Computed values

1. Tl4Nb2S11 in P-1: HSE06+D3 formation energy per atom -0.60 eV atom⁻¹
2. rock-salt LaSe in Fm-3m: optB86b-vdW formation energy per atom -2.04 eV atom⁻¹ [observed: formation enthalpy = -405 kJ/mol (cubic, 298 K)]
3. DyCuGe in P6_3mc: AM05 formation energy per atom -0.72 eV atom⁻¹
4. BaIn2O4 in P2_1/c: vdW-DF-cx cell length a 10.400 Å, b-axis lattice constant 5.846 Å, lattice parameter c 14.443 Å, lattice angle β 109.84 degrees
5. YbAl2 in Fd-3m: vdW-DF3-opt2 cell volume per atom 19.9 A^3/atom
6. Fe3Si in Fm-3m: HSEsol total magnetic moment per atom 2.00 μ_B/atom [observed: saturation moment per atom = 1.15 μB (D0_3, polycrystal, 300 K, MPMS magnetometry)]
7. chalcopyrite CuGaSe2: RPBE C33 75.8 GPa, C44 37.0 GPa, C66 37.1 GPa
8. hexagonal FeGe in P6/mmm: PBEsol cell volume per atom 13.8 A^3/atom [observed: FeGe (P213): volume = 12.89 Å³/atom (diffraction)]